First-principles data

| Crystal | Symmetry | System | measured | Method | Remark | Result |
|---|---|---|---|---|---|---|
| GeIn₃SbSe₇ | P3m1 | - | - | rev-vdW-DF2 | - | density 5.952 g/cc; mean NN distance 2.756 angstrom; cell length a 4.011 angstrom; lattice parameter c 21.86 angstrom; average distance from the In site to its 6 nearest neighbors 2.824 angstrom |
| NiPS₃ | C2/m | - | ordered moment 1.05 μB (monoclinic layered honeycomb, for Ni, quoted from earlier experiment) | SCAN | - | maximum local spin moment 1.374 Bohr magnetons |
| VH (vanadium hydride) | Fm3̄m | cell parameters taken from NiH | - | DFT (PBE) | without LO-TO splitting | ω_max(Γ) 1303 1/cm |
| Cr₃GaB₄ (chromium gallium boride) | Pmmm | - | - | DFT (PBEsol) | - | cell length a 2.914 angstrom; cell parameter along the b axis 2.928 angstrom; lattice parameter c 8.056 angstrom; density 6.496 g/cc; mean NN distance 1.950 angstrom |